formula & symmetry & method & mean atomic volume [Å³/atom] & expt. \\
\hline
Y$_6$Ir$_2$Ge & Immm, No. 71 & DFT (r2SCAN) & 26 & - \\
Ba5Co4MnO14 & P21 & r²SCAN+U & 14 & - \\
YAgAu & P4/nmm, No. 129 & DFT (r2SCAN) & 21 & - \\
ye'elimite (Ca4Al6O12(SO4)) & I-43m & DFT (r2SCAN) & 14 & Ca4Al6O12(SO4) (I23): volume = 14.37 Å³/atom (diffraction) \\
Tl$_2$CuCrSe$_4$ & C2/c, No. 15 & r²SCAN+rVV10 & 26 & - \\
Y3RuSn3 & C2/m & DFT (r2SCAN) & 25 & - \\
Ca3Pt2Ag & P4/mmm & DFT (r2SCAN) & 22 & - \\
NiRhZn6 & Fmmm & DFT (r2SCAN) & 13 & - \\
DyRu3B2 & P6/mmm & DFT (r2SCAN) & 13 & volume = 13.08 Å³/atom (diffraction) \\
BaYZn2Ge2 & P-3m1 & DFT (r2SCAN) & 24 & - \\
Y$_2$Pt$_4$In$_3$Sn & P-4m2, No. 115 & DFT (r2SCAN) & 21 & - \\
Y$_6$TcO$_{12}$ & R-3, No. 148 & DFT (r2SCAN) & 13 & - \\
Ti$_3$ZnN & P6$_3$/mmc, No. 194 & DFT (r2SCAN) & 14 & - \\
Li$_3$Fe$_2$(PO$_4$)$_2$F$_2$ & P-1, No. 2 & r²SCAN+U & 10 & - \\
KCuPO4 & Pbca & DFT (r2SCAN) & 15 & volume = 14.68 Å³/atom (diffraction) \\
Mg$_3$Zn$_2$As$_4$ & C2/m, No. 12 & DFT (r2SCAN) & 20 & - \\
Sc$_2$IrPdGa$_4$ & Amm2, No. 38 & DFT (r2SCAN) & 17 & - \\
PdRhSe3 & R-3 & DFT (r2SCAN) & 20 & - \\
TiNi$_7$Sb$_2$As$_2$ & I4/mmm, No. 139 & DFT (r2SCAN) & 15 & - \\
Y$_4$CuC$_2$S & P-6m2, No. 187 & DFT (r2SCAN) & 19 & - \\
Ca$_2$VPt$_7$P$_3$ & I-4m2, No. 119 & DFT (r2SCAN) & 17 & - \\
Pb$_3$SeS$_2$ & C2/c, No. 15 & r²SCAN+rVV10 & 27 & - \\
Cs$_2$LiVS$_4$ & Fddd, No. 70 & r²SCAN+rVV10 & 30 & volume = 29.98 Å³/atom (diffraction) \\
Mg$_5$In$_4$Bi & P4/mmm, No. 123 & DFT (r2SCAN) & 24 & - \\